[HSE06] LaZr₂CoIr [Cmcm, No. 63]: volume = 21.2 Å3/atom
[optPBE-vdW] Ni6Ge2Si [P-62m] (remark: doubtful: it relaxed to a cell whose proportions differ from the given one's by over 8%): volume = 12.1 Å3/atom
[PET-MAD-S 1.6 (machine-learned potential)] vacancy-ordered double perovskite Rb₂SnCl₆ [Fm-3m, No. 225]: volume = 29.1 Å3/atom; vs measured: volume = 28.94 Å³/atom (diffraction)
[SevenNet-0 (machine-learned potential)] Pb3GeSn2S2Se4 [Amm2]: volume = 27.6 Å3/atom
[GFN1-xTB (tight binding)] GeSi3 [R-3], -0.5% biaxial strain in the (0001) plane: volume = 20.6 Å3/atom
[LDA+U] CsNaCdS₂ [I-4m2, No. 119]: volume = 25.5 Å3/atom
[MACE-MPA-0 (machine-learned potential)] Zr₄BN₃ [Pm-3m, No. 221]: volume = 12.7 Å3/atom
[HISS] SnPb₃ [R3m, No. 160]: volume = 39.1 Å3/atom